compound	space group	case	functional	remark	result	experimental value
BaIn4Sb2	C2/m, No. 12	point defect V_In^0 (6-fold site), 28-atom cell, chemical potentials of the pure elements	r²SCAN	doubtful: it includes the strain energy of another functional's geometry	energy of formation 0.38 eV	-
Be2Sn2PAs3	C2	-	PBEsol	-	hole effective mass (harmonic mean over directions) 0.166 m_e	-
AlAs2In6Sb5	Cm, No. 8	point defect V_In^0 (site 3 of 6), 42-atom simulation cell	B3LYP	doubtful: the moment doesn't fit the electron count, so bands are partly filled on this k-mesh	calculated occupied-unoccupied gap 0.000 eV; total spin magnetic moment of the cell 1.5 μB; largest on-site spin moment 0.117 μB	-
Se8SiTa4	F-43m, No. 216	point defect Bi_Si, 1 out of 4	HISS	-	DOS within ~0.4 eV of E_F 0.432 states/eV per atom	-
AuIn2NiPd	P3m1, No. 156	point defect Pd_In^0 (next to 3 Au and 6 Pd), 30-atom simulation cell	r2SCAN+rVV10	-	DOS within ~0.4 eV of E_F 0.466 states/eV per atom	-
tellurium(IV) oxide (TeO2)	Ima2, No. 46	(100)-oriented surface, 10.4 Å thick layer	PBEsol	doubtful: the cells may differ in a second way, such as a distortion that only some of them made, so their differences needn't come from the stated change	calculated minimum direct energy gap 2.601 eV	bulk TeO2 (alpha-TeO2 (paratellurite), P41212): smallest direct gap = 3.79 eV (powder, diffuse reflectance spectroscopy)
Al2Mo2Ti	P4/mbm, No. 127	-	PBEsol	-	DOS within ~0.2 eV of E_F 0.380 states/eV per atom; shear modulus (VRH average) 108.5 GPa; aggregate Young's modulus Y (VRH) 270.1 GPa; second-order elastic constant C11 290.5 GPa; second-order elastic constant C12 123.1 GPa; second-order elastic constant C13 113.7 GPa	-
CaCuSn	P4/nmm, No. 129	(100)-oriented surface, 8.9 Å thick layer	PBEsol	-	DOS within ~0.2 eV of E_F 0.659 states/eV per atom	-
GeWZr	Pnma, No. 62	(100)-oriented surface, 14.0 Å thick layer	HSEsol+SOC	-	DOS within ~0.2 eV of E_F 0.412 states/eV per atom	-
Cu2S3Si	Cmc21, No. 36	(100)-oriented surface, 16.2 Å thick layer	HSEsol	-	calculated minimum direct energy gap 2.960 eV	bulk Cu2S3Si (Cc): band gap = 2.56 eV (powder)
N5NbY4	I4, No. 79	-	r2SCAN+SOC	doubtful: it includes the strain energy of another functional's geometry	heat of formation -1.78 eV per atom	-
GeMn4Si3Sr2	Amm2, No. 38	-	r²SCAN	-	heat of formation -0.41 eV per atom	-
CaYPd6	P-6m2	neutral Y interstitial, 24-atom cell	SOGGA	-	DOS within ~0.4 eV of E_F 0.402 states/eV per atom	-
Sn3Ge13	Cm	In substituting for Sn (site 1 of 3), 1 in 6	MACE-MPA-0 (machine-learned potential)	-	substitution energy 0.26 eV	-
BiCaRh	Pnma, No. 62	(100)-oriented surface, 7.3 Å thick layer	HSE06	doubtful: this k-mesh is coarse for a metal	WF 3.90 eV	-
Mn3RuS6	R-3, No. 148	point defect V_Mn^0 (site 2 of 2), 30-atom simulation cell	PBEsol	not the ground state	average outward displacement of the defect's nearest neighbors -0.014 angstrom; max. displacement of host atoms 0.207 angstrom	-
IrLaO6Rh	P312, No. 149	-	HSE06	not the ground state	largest on-site spin moment 1.358 μB	-
Ni2SiO4	Fd-3m	-	AM05+U	-	largest on-site spin moment 1.770 μB	Ni2SiO4 (Pnma): ordered moment = 2.08 μB (for Ni, 2 K, neutron powder diffraction)
In3Ni2	P-3m1, No. 164	point defect Na_In (11-fold site), 1 out of 27	r²SCAN	-	DOS within ~0.4 eV of E_F 0.339 states/eV per atom	-
In4MgSr5	P4/mmm, No. 123	(110)-oriented surface, 11.4 Å thick layer	SCAN+rVV10	-	calculated bandgap energy 0.00 eV	-
Ti2V2C3N	R-3m	(11-20) surface, 4.4 Å film	SevenNet-l3i5 (machine-learned potential)	-	specific surface energy 3.18 J/m²	-
calcium tungsten oxide (CaWO4)	C2/c, No. 15	point defect Zn_W, 1 out of 4	r²SCAN	-	substitution energy 11.44 eV	-
Cd2CuP2O8	P-1	(001) surface, 6.5 Å film	TM	-	ionization potential (IP) 6.55 eV	-
Al2AsBP2	I-4m2, No. 119	(100)-oriented surface, 7.3 Å thick layer	HSE06	-	calculated minimum direct energy gap 1.544 eV	-